Simulation summary

With r²SCAN, we obtain for Ti2Ta3Hf3 (space group Immm) a density ρ of 12.64 g/cm3, a mean nearest-neighbour (NN) spacing of 2.852 Å, a cell parameter a of 3.432 Å, a unit-cell parameter b of 4.768 Å, a lattice parameter c of 18.84 Å and a mean distance d$_{avg}$ of the 8 nearest atoms from the Hf site of 2.951 Å. Calculations on orthorhombic Li$_{2}$Al (space group Immm, #71) with r²SCAN yield a density ρ of 1.428 g/cm3, a mean nearest-neighbour (NN) spacing of 2.734 Å, a cell parameter a of 3.003 Å, a unit-cell parameter b of 3.116 Å, a lattice parameter c of 10.16 Å and a mean first-shell distance ⟨R⟩ for the Li site of 2.875 Å. With r²SCAN, we obtain for AuCuFe2O4 (space group P-6m2) a density ρ of 7.634 g/cm3, a mean nearest-neighbour (NN) spacing of 1.960 Å, a cell parameter a of 3.032 Å, a lattice parameter c of 11.92 Å and a mean distance d$_{avg}$ of the 2 nearest atoms from the Au site of 2.056 Å. Calculations on trigonal InSbS$_{3}$ (space group P3m1, #156) with r²SCAN+D3(BJ) yield a density ρ of 4.725 g/cm3, a mean nearest-neighbour (NN) spacing of 2.627 Å, a cell parameter a of 3.852 Å, a lattice parameter c of 9.104 Å and a mean first-shell distance ⟨R⟩ for the S site of 2.713 Å. Measurements on MgO (Fm-3m) find a density of 3.58 g/cm³ (Irtran 5) and a = 4.21 Å (face-centered cubic, single crystal). With GGA-PBEsol, we obtain for MgO (space group Fm-3m) a density ρ of 3.576 g/cm3, a mean nearest-neighbour (NN) spacing of 2.107 Å, a cell parameter a of 4.215 Å and a mean distance d$_{avg}$ of the 6 nearest atoms from the Mg site of 2.107 Å. Calculations on hexagonal LaCoZn (space group P$\bar{6}$2m, #189) with r²SCAN yield a density ρ of 7.648 g/cm3, a mean nearest-neighbour (NN) spacing of 2.715 Å, a cell parameter a of 7.123 Å, a lattice parameter c of 3.901 Å and a mean first-shell distance ⟨R⟩ for the Co site of 2.786 Å. With HSE06, we obtain for cubic Sc$_{4}$C$_{3}$ (space group I$\bar{4}$3d, #220) ((110)-plane biaxial strain: -0.8%) a density ρ of 3.874 g/cm3, a mean nearest-neighbour (NN) spacing of 2.241 Å, a d$_{min}$(Sc–first shell) of 2.241 Å, a maximum distance from Sc to its first-shell neighbors of 2.253 Å and an out-of-plane strain normal to (110) of 0.542 %. Calculations on monoclinic CaCdMn$_{8}$As$_{4}$ (space group P2/m, #10) with r²SCAN (remark: doubtful: the cells may be in different spin or electronic states, so their differences needn't come from the stated change) yield a density ρ of 5.657 g/cm3, a mean nearest-neighbour (NN) spacing of 2.637 Å, a cell parameter a of 7.622 Å, a unit-cell parameter b of 4.387 Å, a lattice parameter c of 8.248 Å and a conventional unit cell angle β of 108.4 degrees. With r²SCAN, we obtain for tetragonal Ca$_{2}$Ni$_{2}$O$_{5}$ (space group P4/mmm, #123) a density ρ of 4.643 g/cm3, a mean nearest-neighbour (NN) spacing of 1.999 Å, a cell parameter a of 3.668 Å, a lattice parameter c of 7.378 Å and a mean distance d$_{avg}$ of the 5 nearest atoms from the Ni site of 1.857 Å. With r²SCAN, we obtain for trigonal RuNb$_{3}$C$_{2}$N$_{2}$ (space group P3m1, #156) a density ρ of 8.193 g/cm3, a mean nearest-neighbour (NN) spacing of 2.165 Å, a cell parameter a of 2.979 Å, a lattice parameter c of 11.39 Å and a mean distance d$_{avg}$ of the 6 nearest atoms from the Ru site of 2.217 Å. In experiments on Sr2Ag2CoO2Se2 (I4/mmm), a = 4.102, c = 19.427 Å (298 K, powder neutron diffraction). With GGA-PBEsol, we obtain for tetragonal Sr$_{2}$Ag$_{2}$CoO$_{2}$Se$_{2}$ (space group I4/mmm, #139) a density ρ of 6.755 g/cm3, a mean nearest-neighbour (NN) spacing of 2.462 Å, a cell parameter a of 3.966 Å, a lattice parameter c of 20.00 Å and a mean distance d$_{avg}$ of the 8 nearest atoms from the Ag site of 2.778 Å. With r²SCAN, we obtain for monoclinic Ca$_{2}$LaBiO$_{6}$ (space group C2/m, #12) a density ρ of 5.716 g/cm3, a mean nearest-neighbour (NN) spacing of 2.182 Å, a cell parameter a of 10.21 Å, a unit-cell parameter b of 6.050 Å, a lattice parameter c of 5.896 Å and a conventional unit cell angle β of 123.3 degrees. With rev-vdW-DF2, we obtain for V2Nb2S5Se3 (space group Pm) a density ρ of 4.973 g/cm3, a mean nearest-neighbour (NN) spacing of 2.424 Å, a cell parameter a of 5.765 Å, a unit-cell parameter b of 3.323 Å, a lattice parameter c of 11.94 Å and a conventional unit cell angle β of 90.43 degrees. With r²SCAN, we obtain for trigonal Ti$_{4}$W$_{5}$ (space group P$\bar{3}$m1, #164) a density ρ of 12.80 g/cm3, a mean nearest-neighbour (NN) spacing of 2.609 Å, a cell parameter a of 4.541 Å, a lattice parameter c of 8.068 Å and a mean distance d$_{avg}$ of the 14 nearest atoms from the Ti site of 2.934 Å. Calculations on Tl4MoS4 (space group P-43m) with GGA-PBEsol yield a density ρ of 7.187 g/cm3, a mean nearest-neighbour (NN) spacing of 2.660 Å, a cell parameter a of 6.220 Å and a mean distance d$_{avg}$ of the 7 nearest atoms from the Tl site of 3.203 Å. With rev-vdW-DF2, we obtain for Mg2CdGeS4 (space group Cm) a density ρ of 3.946 g/cm3, a mean nearest-neighbour (NN) spacing of 2.563 Å, a cell parameter a of 5.335 Å, a unit-cell parameter b of 5.329 Å, a lattice parameter c of 10.71 Å and a conventional unit cell angle β of 90.11 degrees.